Computed values

When Mo₃S₄Se₂ (space group P3m1) is calculated with DFT (LDA), the theoretical band gap is 0.00 eV.
When Ca2AuMg (space group P4/mmm) is calculated with DFT-HSE06, the theoretical band gap is 0.00 eV.
When TaNiPtZn (space group F222) is calculated with DFT-HSE06, the theoretical band gap is 0.00 eV.
When Pb₄SeTe₃ (space group P4/mmm) is calculated with DFT-HSE06, the theoretical band gap is 0.77 eV.
When NaGaAs (space group C2/m) (external pressure of 1.5 GPa) is calculated with HSE12, the theoretical band gap is 0.97 eV.
We ran B3LYP on BaPbTe₂ (space group R3m) and found that its theoretical band gap is 2.40 eV.
We ran DFT-HSE06 on YZn₂SbO₆ (space group R3) and found that its theoretical band gap is 4.25 eV.
We ran DFT-HSE06 on Ti₄ZnAlN₂ (space group P6̄m2) and found that its theoretical band gap is 0.00 eV.
When CaAu₂Ga₃ (space group P6/mmm) is calculated with TM, the theoretical band gap is 0.00 eV.
We ran DFT-HSE06 on ZrPdGa (space group P-6m2) and found that its theoretical band gap is 0.00 eV.
We ran DFT-HSE06 on Na₂TlTaSe₄ (space group I4̄2m) and found that its theoretical band gap is 2.57 eV.
When CaCoOS (space group Cmc2₁) ([010], [100] shear strain component = +4.5%) is calculated with r2SCAN+rVV10, the theoretical band gap is 1.20 eV.
When hexagonal gadolinium oxysulfide is calculated with RS-DDH, the theoretical band gap is 4.21 eV. As measured, Gd2O2S (P-3m1) has an optical gap of 4.6 eV (roughly, at an unstated temperature).
We ran PBE0 on Ba₃ZnN₂O (space group P4/mmm) and found that its theoretical band gap is 1.97 eV.
When TaMnIrAl (space group F4̄3m) (-0.75% [111] uniaxial strain) is calculated with r2SCAN50, the theoretical band gap is 3.46 eV.
When VBiO5 (space group C2/c) (+0.75% biaxial strain in the (001) plane) is calculated with GLLB-SC, the theoretical band gap is 2.38 eV.
When KBaAs (space group P6₃/mmc) is calculated with DFT-HSE06, the theoretical band gap is 1.15 eV.
When Hf₄AuSiC₂ (space group P6̄m2) (in the Ta₄AuSiC₂ lattice) is calculated with HISS, the theoretical band gap is 0.00 eV.
When CdI2-type vanadium diiodide is calculated with DD-r2SCANH, the theoretical band gap is 3.81 eV.
When Pb₄CdS₃Se₂ (space group I4mm) (under biaxial strain of +0.75% in the (110) plane) is calculated with EV93, the theoretical band gap is 0.61 eV.
We ran SCAN0 on GaSb₂BP₄ (space group Pm) and found that its theoretical band gap is 2.25 eV.
We ran HISS on CaPtCN (space group P4/nmm) (in the CaNiCN lattice) and found that its theoretical band gap is 0.00 eV.
When MoRu (space group Pmma) is calculated with r2SCAN+SOC, the theoretical band gap is 0.00 eV. Experiment gives Mo0.5Ru0.5 (alloy) a band gap of 0 eV (a metal, no gap).
When B-V2O5 (space group C2/c) (+4.5% shear strain between [001] and [010]) is calculated with DFT-HSE06, the theoretical band gap is 2.67 eV. Measurements on unstrained V2O5 (Pmmn) find a band gap of 2.1 eV.
When Ga₆P₂As₃Sb (space group P4̄m2) is calculated with DFT-HSE06, the theoretical band gap is 1.26 eV.
When Zr₂Co₂FeNi (space group C2/m) is calculated with DFT-PBEsol, the theoretical band gap is 0.00 eV.
We ran DFT-PBEsol on K₂In₂PbSn (space group P4mm) and found that its theoretical band gap is 0.00 eV.
When Ti₂CuAg₃ (space group P6̄m2) (under biaxial strain of -0.75% in the (112̄0) plane) is calculated with HSE03, the theoretical band gap is 0.00 eV.
We ran DD-RSH-CAM on ScAlCO (space group P63mc) and found that its theoretical band gap is 2.44 eV.
When VFeSb (space group F-43m) (+0.5% uniaxial strain along [001]) is calculated with PBEsol0, the theoretical band gap is 2.05 eV.
We ran HISS on NaCl-type gallium telluride ([001], [110] shear strain component = +2.25%) and found that its theoretical band gap is 0.00 eV. In the lab, unstrained GaTe (C2/m) shows a band gap of 1.66 eV (298 K).
We ran HISS+SOC on VAgSi₂ (space group P4/mmm) and found that its theoretical band gap is 0.00 eV.